1. ZnO (R3m): r2SCAN meta-GGA volume 11.8 Å³/atom [expt.: ZnO (P63mc): volume 11.90 Å³/atom (293 K, diffraction)]
2. Ra2SrPaO6 (C2/m): r2SCAN meta-GGA volume 18.4 Å³/atom
3. C14H12F3NO4 (P-1): r2SCAN+rVV10 volume 9.7 Å³/atom
4. Pd5AlSb (P4/mmm): r2SCAN meta-GGA volume 16.4 Å³/atom
5. CaPd6Au2 (P4_2/mnm): r2SCAN meta-GGA volume 16.4 Å³/atom
6. Co6Ni5Ir (Cmmm): r2SCAN meta-GGA volume 11.0 Å³/atom
7. CsNaCeF6 (P-31c): r2SCAN meta-GGA volume 22.3 Å³/atom
8. BaRhP (Cmce): r2SCAN meta-GGA volume 24.6 Å³/atom
9. ZrPt2Ag (P4/mmm): r2SCAN meta-GGA volume 17.2 Å³/atom
10. Y2Cr4Co3C3 (C2/c): r2SCAN meta-GGA volume 12.7 Å³/atom
11. Cu2GeTe3 (Cc): r2SCAN+rVV10 volume 26.4 Å³/atom
12. Hf3Rh4Zn (R-3m): r2SCAN meta-GGA volume 16.3 Å³/atom